chalcopyrite-type LiPN2; PBE (remark: without LO-TO splitting); highest-frequency Γ mode without LO–TO splitting: 1017 cm-1
LaPdIn2 in Cmmm; MACE-MPA-0 (machine-learned potential) (remark: doubtful: it relaxed to a cell whose proportions differ from the given one's by over 8%; without LO-TO splitting); highest-frequency Γ mode without LO–TO splitting: 177 cm-1
HgZn3Te4 in Cm; Stillinger-Weber (force field) (remark: without LO-TO splitting); highest-frequency Γ mode without LO–TO splitting: 272 cm-1
WMoS3Te in P3m1, +3% (0001) biaxial strain; PBE+D3(BJ) (remark: without LO-TO splitting); highest-frequency Γ mode without LO–TO splitting: 433 cm-1
wurtzite CdSe in P63mc; PBE (remark: without LO-TO splitting); highest-frequency Γ mode without LO–TO splitting: 174 cm-1
Nb3TaCo12 in R-3m; SevenNet-0 (machine-learned potential) (remark: without LO-TO splitting); highest-frequency Γ mode without LO–TO splitting: 245 cm-1
MoRu in P-6m2, under 5 GPa pressure; PET-OMat-S (machine-learned potential) (remark: without LO-TO splitting); highest-frequency Γ mode without LO–TO splitting: 186 cm-1
Pd3P2S8 in P-3m1; PBE+D3(BJ) (remark: without LO-TO splitting); highest-frequency Γ mode without LO–TO splitting: 701 cm-1; vs experimental value: highest zone-centre phonon = 720 cm⁻¹ (Raman)
AlBN2 in P3m1, -1.6% (0001) biaxial strain; PBEsol (remark: without LO-TO splitting); highest-frequency Γ mode without LO–TO splitting: 1024 cm-1
Rh2O3 in R-3c; PBE (remark: without LO-TO splitting); highest-frequency Γ mode without LO–TO splitting: 589 cm-1
MgGa2GeN4 in I-4; PET-OMat-S (machine-learned potential) (remark: without LO-TO splitting); highest-frequency Γ mode without LO–TO splitting: 667 cm-1
ScBi2MnO6 in R3; SevenNet-l3i5 (machine-learned potential) (remark: without LO-TO splitting); highest-frequency Γ mode without LO–TO splitting: 586 cm-1
MgHgS2 in R3m, -2.4% [11-20] uniaxial strain; LDA (remark: without LO-TO splitting); highest-frequency Γ mode without LO–TO splitting: 348 cm-1
Mg3ZnS4 in Pm-3m, -2.25% biaxial strain in the (001) plane, other dimensions held; PBEsol (remark: without LO-TO splitting); highest-frequency Γ mode without LO–TO splitting: 363 cm-1
Ta2VN3 in P-6m2; PET-OMat-S (machine-learned potential) (remark: without LO-TO splitting); highest-frequency Γ mode without LO–TO splitting: 564 cm-1
AgIn in P4/mmm, +1.2% (001) biaxial strain; LDA (remark: without LO-TO splitting); highest-frequency Γ mode without LO–TO splitting: 129 cm-1
Cd2HgSeTe2 in I-4m2; PBEsol (remark: without LO-TO splitting); highest-frequency Γ mode without LO–TO splitting: 167 cm-1
Cd3Hg3SSe5 in P3m1; PBE (remark: without LO-TO splitting); highest-frequency Γ mode without LO–TO splitting: 237 cm-1
SnO, sheet, +1% biaxial strain in its plane; PBE (remark: without LO-TO splitting); highest-frequency Γ mode without LO–TO splitting: 497 cm-1
MoS2, sheet; GFN1-xTB (tight binding) (remark: without LO-TO splitting); highest-frequency Γ mode without LO–TO splitting: 410 cm-1
Hf2Zr3S10, two-dimensional crystal, under an in-plane biaxial strain of +2.4%; PET-MAD-S 1.6 (machine-learned potential) (remark: without LO-TO splitting); highest-frequency Γ mode without LO–TO splitting: 344 cm-1
TaNbC2 in P-6m2; PBEsol (remark: without LO-TO splitting); highest-frequency Γ mode without LO–TO splitting: 695 cm-1
Cd2PbSe3 in I-4m2; PBEsol (remark: without LO-TO splitting); highest-frequency Γ mode without LO–TO splitting: 178 cm-1
Nb8Ni2AlSi in P422; PET-OMat-S (machine-learned potential) (remark: without LO-TO splitting); highest-frequency Γ mode without LO–TO splitting: 462 cm-1